Simulation summary

compound; symmetry; case; method; remark; result; experiment
TiN; -; -; revPBE; -; "average DOS within approximately ±0.2 eV of the Fermi level 0.408 states/eV per atom; Fermi velocity averaged over the Fermi surface 7.241 10⁵ m/s"; -
SnSi5C4Ge2; P3m1; +2.4% uniaxial strain along [1-100], other dimensions held; GFN1-xTB (tight binding); -; "average DOS within approximately ±0.4 eV of the Fermi level 0.110 states/eV per atom; E_strain 5.346 meV atom⁻¹; uniaxial stress (+ tensile, − compressive) 4.714 GPa"; -
GaN; -; -; DFT (LDA); -; "second-order elastic constant C33 402.6 GPa; second-order elastic constant C44 94.65 GPa; ν (Hill average) 0.264; Vickers hardness predicted by an empirical model 16.83 GPa; longitudinal wave velocity of the polycrystalline aggregate 7.488 km s⁻¹; transverse wave speed c_T in a polycrystalline solid 4.242 km s⁻¹"; C33 398 GPa (wurtzite), C44 105 GPa (wurtzite, single crystal, bulk), Poisson's ratio 0.183 (298 K), microindentation hardness 10.2 GPa (wurtzite), longitudinal speed of sound 7.8 km/s (from the single-crystal elastic constants), transverse speed of sound 4.444 km/s (single crystal, average of measured single-crystal elastic constants)
K2HfF6; #15; -; DFT-PBEsol; doubtful; electron effective mass 2.24 m_0; -
TiSiC2; P3m1; -; DFT-PBE; -; "VRH shear modulus G 69.44 GPa; Young's modulus (Voigt–Reuss–Hill average) 184.8 GPa; second-order elastic constant C11 328.9 GPa; second-order elastic constant C12 110.6 GPa; second-order elastic constant C13 101.4 GPa"; -
calcite CaCO3; -; -; DFT-PBE; -; cell volume per atom 12.7 Å3/atom; volume 12.23 Å³/atom (298 K, diffraction)
Y2GaN3; #139; -; DFT-PBEsol; -; "hole effective mass (harmonic mean over directions) 0.358 m_0; VRH shear modulus G 106.7 GPa; Young's modulus (Voigt–Reuss–Hill average) 263.0 GPa; second-order elastic constant C11 307.3 GPa; second-order elastic constant C12 62.37 GPa"; -
anti-NiAs-type NbN; -; uniaxial strain ∥ [0001]: +2%; optB88-vdW; -; cell volume per atom 10.9 Å3/atom; unstrained NbN (P63/mmc): volume 10.55 Å³/atom (diffraction)